Calculated properties

Crystal, Space group, System, Functional, Remark, Result, measured
2H-aluminum monophosphide, -, "Pb-for-Al substitution, 1 in every 18 substituted", DFT-PBE, doubtful, net spin magnetization integrated over the cell 0.249 μ_B; maximum site-projected spin moment 0.040 μ_B, -
Pb2HfTiO6, "Pmm2, orthorhombic", "Nb-for-Ti substitution, 1 in every 4 substituted", DFT-PBE, doubtful, net spin magnetization integrated over the cell 0.129 μ_B; maximum site-projected spin moment 0.043 μ_B, -
FeB-type MnB, Pnma, -, DFT-PBE, -, net magnetic moment μ 0.93 μ_B/atom, saturation moment per atom = 0.96 μB (0 K)
ordered MoGe0.5Si1.5, "Amm2, orthorhombic", -, SevenNet-0 (machine-learned potential), -, formation energy -0.46 eV atom⁻¹, -
CrIBr2, -, sheet, WC, doubtful: it includes the strain energy of another functional's geometry, ΔE_mix vs. isostructural 2D CrI3 and 2D CrBr3 6.286 meV atom⁻¹, -
In2GaAl3N6, "P3m1, trigonal", "Hg-for-Al substitution (site 2 of 3), 1 in every 9 substituted", DFT (LDA), doubtful: it includes the strain energy of another functional's geometry, ΔE_sub 6.10 eV, -
cubic lanthanum aluminium oxide, -, -, DFT-PBE, -, V/N 11.1 A^3/atom, volume = 11.11 Å³/atom (diffraction)
Li, -, "(110) film, about 7 Å thick, with Ca for the outermost Li", LDA (VWN)+SOC, -, density of states N(E) averaged over approximately EF ± 0.2 eV 1.597 states/eV per atom, -